## polar orthorhombic (Pca21) HfO2 with Ca on 6.25% of the cation sites and compensating vacancies on 3.12% of the O sites, (111) film at +2% biaxial strain, one quasi-random Hf30Ca2O62 cell
DFT (LDA) results
remark: not checked against measurements
lattice constant a: 5.219 Å
lattice constant b: 5.023 Å
lattice constant c: 5.070 Å

## O-deficient orthorhombic Pca2_1 ZrO$_{2}$ with uncompensated vacancies on 1.56% of the O sites, (111) film at 0% biaxial strain, Zr32O63 cell
DFT-PBEsol results
remark: not checked against measurements
lattice constant a: 5.252 Å
lattice constant b: 5.052 Å
lattice constant c: 5.062 Å

## L12 LaPb$_{3}$ (space group Pm$\bar{3}$m, cubic)
DFT-PBEsol results
lattice constant a: 4.882 Å
experiment: a = 4.903 Å

## wurtzite AlN containing 25 at.% dysprosium relative to total cations, stress-free, one quasi-random Al36Dy12N48 cell
DFT (r2SCAN) results
remark: not checked against measurements
lattice constant a: 3.286 Å
lattice constant c: 5.146 Å

## LuZn$_{2}$ (space group Imma, orthorhombic), axes a < b < c
DFT (r2SCAN) results
lattice constant a: 4.354 Å
lattice constant b: 6.828 Å
lattice constant c: 7.467 Å

## MnP-type rhodium silicide
RPBE results
lattice constant a: 5.6105 Å
lattice constant b: 3.1238 Å
lattice constant c: 6.4537 Å
experiment: a = 5.552, b = 3.064, c = 6.374 Å (single crystal, single-crystal X-ray diffraction, on the paper's own axes)

## 180° (010) wall between ferroelectric domains of Pca21 orthorhombic Hf$_{0.875}$Zr$_{0.125}$O$_{2}$, with the tetragonal pattern kept and the polar layers in register, one random arrangement of 216 sites
r²SCAN+rVV10 results
lattice constant a (of a single domain): 5.236 Å
lattice constant b (of a single domain): 5.023 Å
lattice constant c (of a single domain): 5.048 Å

## PtCd (space group P4/mmm, tetragonal)
DFT-PBEsol results
lattice constant a: 2.944 Å
lattice constant c: 3.837 Å